CaInGeH (P3m1) by HSE06 hybrid DFT (remark: without LO-TO splitting) -> top zone-centre optical mode 1171 1/cm
InBrCl₂ (P1) by rVV10 (remark: without LO-TO splitting) -> top zone-centre optical mode 258 1/cm
AuAlSe2 (P42/m) by r2SCAN meta-GGA (remark: without LO-TO splitting) -> top zone-centre optical mode 428 1/cm
GaBAsSb (Pmm2) by DFT (PBEsol) (remark: without LO-TO splitting) -> top zone-centre optical mode 558 1/cm
Rb₂KNbO₄ (I-42m) by DFT (PBEsol) (remark: without LO-TO splitting) -> top zone-centre optical mode 798 1/cm
HfTiGe2O8 (I-4) by r2SCAN meta-GGA (remark: without LO-TO splitting) -> top zone-centre optical mode 809 1/cm
PtCu₂Al (F-43m) by vdW-DF3-opt1 (remark: without LO-TO splitting) -> top zone-centre optical mode 283 1/cm
YScF6 (Fm-3m) by PET-MAD-S 1.6+D3(BJ) (machine-learned potential) (remark: without LO-TO splitting) -> top zone-centre optical mode 624 1/cm
MgCd3Te4 (P3m1), +2% uniaxial strain along [1-100] by HSE06 hybrid DFT (remark: without LO-TO splitting) -> top zone-centre optical mode 256 1/cm
C (Fd-3m), +2.25% shear strain between [001] and [110] by GFN1-xTB (tight binding) (remark: without LO-TO splitting) -> top zone-centre optical mode 1342 1/cm [observed: unstrained C (diamond, Fd-3m): highest zone-centre phonon 1332 cm⁻¹ (single crystal, T2g, Raman)]
ordered Mg₀.₆Zn₀.₂Cd₀.₂ (Imm2), at 2 GPa by DFT (PBEsol) (remark: without LO-TO splitting) -> top zone-centre optical mode 294 1/cm
SnPb₂CGe₂ (I-4m2), +1.8% shear strain between [001] and [110] by HSE06 hybrid DFT (remark: without LO-TO splitting) -> top zone-centre optical mode 434 1/cm
ordered NbOI₀.₅Br₁.₅ (P1) by r2SCAN+D3(BJ) (remark: without LO-TO splitting) -> top zone-centre optical mode 503 1/cm
ZnBiInS₄ (Imma) by r2SCAN meta-GGA (remark: without LO-TO splitting) -> top zone-centre optical mode 339 1/cm
Mg₂SnPbS₂Se₂ (Cm), +2% uniaxial strain along [001], other dimensions held by DFT (PBEsol) (remark: without LO-TO splitting) -> top zone-centre optical mode 248 1/cm
LaLuY2O6 (Pm), +1% uniaxial strain along [100] by DFT (PBEsol) (remark: without LO-TO splitting) -> top zone-centre optical mode 576 1/cm
Ag₂CdGeSe₂Te₂ (C2), +0.5% uniaxial strain along [010] by PET-MAD-S 1.6 (machine-learned potential) (remark: without LO-TO splitting) -> top zone-centre optical mode 245 1/cm
AlGa2P2Sb (Cm), +2% biaxial strain in the (100) plane by DFT (PBEsol) (remark: without LO-TO splitting) -> top zone-centre optical mode 411 1/cm
Ta₄Cr₃ (P6/mmm), +3.6% uniaxial strain along [0001], other dimensions held by DFT (PBEsol) (remark: without LO-TO splitting) -> top zone-centre optical mode 295 1/cm
lonsdaleite Si, +1.5% biaxial strain in the (0001) plane by r2SCAN meta-GGA (remark: without LO-TO splitting) -> top zone-centre optical mode 507 1/cm [observed: unstrained Si (4-layer polytype, P63/mmc): highest zone-centre phonon 516 cm⁻¹ (powder, Raman at room temperature)]
BeHg4Te5 (I-4) by r2SCAN meta-GGA (remark: without LO-TO splitting) -> top zone-centre optical mode 403 1/cm
Nb5Ir (Cmmm), on the lattice of V5Ir by SevenNet-l3i5 (machine-learned potential) (remark: without LO-TO splitting) -> top zone-centre optical mode 315 1/cm
AgTeF₆ (Fm-3m), +0.8% biaxial strain in the (111) plane by HISS (remark: without LO-TO splitting) -> top zone-centre optical mode 530 1/cm
ε-Cu3Sn (Pmmn), -3.6% biaxial strain in the (010) plane by MACE-MPA-0 (machine-learned potential) (remark: without LO-TO splitting) -> top zone-centre optical mode 223 1/cm